- zinc-blende ZnS (space group F-43m, no. 216): GGA-PBEsol unit-cell edge length a 5.359 Å, calculated density 4.206 g/cm³, mean distance to the closest neighbouring atom 2.320 Å [expt.: a = 5.409 Å (sphalerite, 298 K), density = 4.09 g/cm³ (sphalerite)]
- BaZnAsF (space group P4/nmm, no. 129): GGA-PBEsol unit-cell edge length a 4.196 Å, cell length c 9.399 Å, calculated density 5.953 g/cm³, mean distance to the closest neighbouring atom 2.589 Å [expt.: a = 4.235, c = 9.543 Å (powder XRD)]
- NbPd₂ (space group Immm, no. 71): r²SCAN unit-cell edge length a 2.827 Å, lattice constant b 3.929 Å, cell length c 8.415 Å, calculated density 10.87 g/cm³, mean distance to the closest neighbouring atom 2.796 Å, smallest first-neighbour distance of palladium 2.796 Å
- CsRb₃H₄Se₄ (space group P1, no. 1): r²SCAN unit-cell edge length a 7.252 Å, lattice constant b 7.253 Å, cell length c 7.785 Å, calculated density 3.193 g/cm³, mean distance to the closest neighbouring atom 2.035 Å, smallest first-neighbour distance of rubidium 3.086 Å